DFT results

[the RPA on formation and cohesion (on r²SCAN's orbitals)] NbCuO3 [C2/m]: formation energy in the random phase approximation = -2.06 eV atom⁻¹, RPA atomization energy per atom = 5.58 eV atom⁻¹
[the RPA on formation and cohesion (on r²SCAN's orbitals)] Fe2TiGa [Fm-3m] (remark: from hcp Ti): formation energy in the random phase approximation = -0.287 eV atom⁻¹
[the RPA on formation and cohesion (on r²SCAN's orbitals)] Sn3Se4 [Pbam] (remark: from white Sn): formation energy in the random phase approximation = -0.443 eV atom⁻¹
[the RPA on formation and cohesion (on r²SCAN's orbitals)] Pd7Sn [Fm-3m] (remark: from white Sn): formation energy in the random phase approximation = -0.329 eV atom⁻¹
[the RPA on formation and cohesion (on r²SCAN's orbitals)] Be15Ni2Ti2 [R-3m] (remark: from hcp Ti): formation energy in the random phase approximation = -0.24 eV atom⁻¹
[the RPA on formation and cohesion (on r²SCAN's orbitals)] Sr4BaO5 [R-3m]: formation energy in the random phase approximation = -2.97 eV atom⁻¹, RPA atomization energy per atom = 4.99 eV atom⁻¹
[the RPA on formation and cohesion (on r²SCAN's orbitals)] AlIn2As3 [I-4m2] (remark: from fcc In and grey As): formation energy in the random phase approximation = -0.42 eV atom⁻¹
[the RPA on formation and cohesion (on r²SCAN's orbitals)] In5NiCa [P4/mmm] (remark: from fcc In): formation energy in the random phase approximation = -0.24 eV atom⁻¹
[the RPA on formation and cohesion (on r²SCAN's orbitals)] Mg4TeSe3 [I-42m]: formation energy in the random phase approximation = -1.41 eV atom⁻¹, RPA atomization energy per atom = 3.26 eV atom⁻¹
[the RPA on formation and cohesion (on r²SCAN's orbitals)] Ca2C3 [C2/m]: formation energy in the random phase approximation = -0.24 eV atom⁻¹, RPA atomization energy per atom = 5.13 eV atom⁻¹
[the RPA on formation and cohesion (on r²SCAN's orbitals)] Mn2In2O7 [Fd-3m] (remark: from α-Mn, fcc In and O2 molecules): formation energy in the random phase approximation = -1.861 eV atom⁻¹
[the RPA on formation and cohesion (on r²SCAN's orbitals)] Co2CaGe2 [I4/mmm] (remark: from ferromagnetic hcp Co): formation energy in the random phase approximation = -0.41 eV atom⁻¹
[the RPA on formation and cohesion (on r²SCAN's orbitals)] Pt8Ti [I4/mmm] (remark: from hcp Ti): formation energy in the random phase approximation = -0.476 eV atom⁻¹
[the RPA on formation and cohesion (on r²SCAN's orbitals)] lead aluminate [Ama2]: formation energy in the random phase approximation = -2.76 eV atom⁻¹, RPA atomization energy per atom = 5.51 eV atom⁻¹
[the RPA on formation and cohesion (on r²SCAN's orbitals)] 2H-CuYO2 [P63/mmc]: formation energy in the random phase approximation = -2.65 eV atom⁻¹, RPA atomization energy per atom = 5.76 eV atom⁻¹
[the RPA on formation and cohesion (on r²SCAN's orbitals)] rhombohedral antimony triiodide [R-3]: formation energy in the random phase approximation = -0.33 eV atom⁻¹, RPA atomization energy per atom = 1.90 eV atom⁻¹ [measured: formation enthalpy = -100.4 kJ/mol (298 K), cohesive energy = 1.73 eV per atom (heats of formation)]